Calculated properties

| Formula | Space group | System | lab value | Functional | Remark | Result |
|---|---|---|---|---|---|---|
| hexagonal Cd2AsF | P-6m2 | - | - | SevenNet-0 (machine-learned potential) | - | formation enthalpy -0.79 eV atom⁻¹ |
| SnO | Cmc21 | at 4 GPa | - | rev-vdW-DF2 | - | hole conductivity effective mass (directional harmonic mean) 0.901 m0 |
| tetragonal Zn3S2Se | I-4m2 | - | - | PBE+D3(BJ) | - | cell volume per atom 20.6 Å³/atom |
| rhombohedral Y3Sc4N7 | R-3m | R-3m order with 43% unlike pairs | - | DFT (PBE) | doubtful: the gap is so narrow that the bands may be crossed or inverted | calculated min. direct gap 0.710 eV |
| tetragonal Sr2HfZrO6 | P4/m | - | - | SevenNet-l3i5 (machine-learned potential) | - | formation enthalpy -3.31 eV atom⁻¹ |
| tetragonal Ba3Bi2O6 | I4/mmm | on the lattice of Ba3In2O6 | - | MACE-MPA-0 (machine-learned potential) | - | Hill-averaged shear modulus G_H 45.89 GPa; Hill-averaged Young's modulus 119.8 GPa; elastic stiffness constant C11 267.0 GPa; elastic stiffness constant C12 38.45 GPa; elastic stiffness constant C13 64.85 GPa; elastic stiffness constant C33 113.1 GPa |
| δ3-MoN | - | +2% biaxial strain in the (0001) plane | - | DFT-LDA | - | N(E) within ~0.4 eV of E_F 0.384 states/eV per atom; strain energy 14.87 meV/atom; average in-plane stress (tensile positive) 11.93 GPa |
| W3MoS12 | P4mm | - | - | WC | doubtful: it includes the strain energy of another functional's geometry | formation enthalpy -0.07 eV atom⁻¹ |
| BaPbTi2O6 | Pmm2 | - | - | SevenNet-0 (machine-learned potential) | doubtful: it relaxed to a cell whose proportions differ from the given one's by over 8% | cell volume per atom 14.1 Å³/atom |
| monoclinic Ge11Sn3 | Cm | - | - | DFT (PBE) | - | N(E) within ~0.4 eV of E_F 0.061 states/eV per atom |
| trigonal Ag2AuSn | P3m1 | +1% biaxial strain in the (0001) plane | - | DFT (PBEsol) | - | average v_F 10.54 10⁵ m/s; strain energy 0.900 meV/atom; average in-plane stress (tensile positive) 0.839 GPa |
| sarcopside-type Ni3P2O8 | - | +2% uniaxial strain along [010] | - | PET-OMat-S (machine-learned potential) | - | strain energy 2.427 meV/atom; uniaxial stress (+ tensile, − compressive) 3.538 GPa |
| tetragonal MgNb2O6 | P-421m | - | MgNb2O6 (columbite, Pbcn): density 5.04 g/cm³ | DFT (PBE) | - | ρ 4.788 g cm⁻³; average nearest-neighbor distance ⟨d_NN⟩ 1.935 Å; lattice parameter along the a axis 4.759 Å; unit-cell edge length c 9.375 Å |
| monoclinic NbTi3Si3Ge | Pm | - | - | PET-OMat-S (machine-learned potential) | - | cell volume per atom 15.4 Å³/atom |
| tetragonal ordered Ta0.5Nb0.5Ru | P4/mmm | +0.75% biaxial strain in the (001) plane | - | DFT (PBEsol) | - | lattice parameter along the a axis 3.054 Å; unit-cell edge length c 6.708 Å; ρ 12.64 g cm⁻³; average nearest-neighbor distance ⟨d_NN⟩ 2.701 Å; minimum first-shell coordination distance d_min of Ta 2.668 Å; maximum first-shell bond length around tantalum 2.668 Å |
| cubic La2O3 | - | +1.6% biaxial strain in the (111) plane | La2O3 (Ia-3): static permittivity 17 (film, electrical measurement) | DFT (PBEsol) | - | ε(0) 18.3 |
| cubic TiSiO4 | F-43m | on the lattice of SnSiO4 | - | HSE06 hybrid DFT | - | calculated min. direct gap 5.529 eV |
| cubic Cu8O2SeS | F-43m | -1% biaxial strain in the (001) plane | - | rev-vdW-DF2 | - | average electron effective mass 0.25 m0 |
| tetragonal Sr2AlNbO6 | P4/mmm | - | - | r2SCAN meta-GGA | - | formation enthalpy -3.24 eV atom⁻¹ |
| rhombohedral Ge3Si5C5Sn3 | R3m | +1.5% biaxial strain in the (0001) plane | - | DFT (PBEsol) | - | N(E) within ~0.4 eV of E_F 0.107 states/eV per atom |
| ScAlN2 | P4/mmm | -2% uniaxial strain along [100] | - | RPBE | - | strain energy 5.568 meV/atom; uniaxial stress (+ tensile, − compressive) -8.478 GPa |
| orthorhombic Nb3Mo3AgAl | Pmm2 | +1.2% uniaxial strain along [010] | - | DFT (PBEsol) | - | cell volume per atom 16.2 Å³/atom |
| IrBr3 | - | free-standing 2D crystal | - | DFT (PBEsol) | - | EA 3.87 eV |
| trigonal Cr5NiTe6 | P-3m1 | - | - | DFT-LDA | - | calculated band gap 0.00 eV |
| PbCaTiZrO6 | F-43m | - | - | TPSS | doubtful | hole conductivity effective mass (directional harmonic mean) 1.461 m0 |
| trigonal Ti3Nb3Al2C4 | P-3m1 | +2% biaxial strain in the (0001) plane | - | r2SCAN meta-GGA | - | calculated band gap 0.00 eV |
| orthorhombic Rb2NiTe2 | Immm | -1% uniaxial strain along [010] | - | DFT (PBE) | - | maximum first-shell bond length around rubidium 4.640 Å; strain averaged over the two transverse directions 0.219 % |
| tetragonal ordered Cd0.2Hg0.8Te | I-4m2 | -0.75% biaxial strain in the (100) plane | - | DFT (PBE) | - | strain energy 0.799 meV/atom; average in-plane stress (tensile positive) -0.444 GPa |
| orthorhombic CuF2 | Pbca | - | CuF2 (P21/c): density 4.85 g/cm³ | r2SCAN+D3(BJ) | - | lattice parameter along the a axis 4.664 Å; unit cell dimension b 5.053 Å; ρ 5.215 g cm⁻³; average nearest-neighbor distance ⟨d_NN⟩ 1.900 Å; minimum first-shell coordination distance d_min of F 1.900 Å; maximum first-shell bond length around fluorine 1.905 Å |
| HfMoS2Te2 | P3m1 | - | - | optB88-vdW | - | cell volume per atom 24.4 Å³/atom |
| monoclinic K2GeBr6 | P21/c | - | - | LAK | doubtful: it includes the strain energy of another functional's geometry | formation enthalpy -1.36 eV atom⁻¹ |
| orthorhombic ordered Sn0.5Si0.5O2 | Cmmm | +0.75% biaxial strain in the (010) plane | - | DFT (PBEsol) | - | calculated min. direct gap 1.887 eV |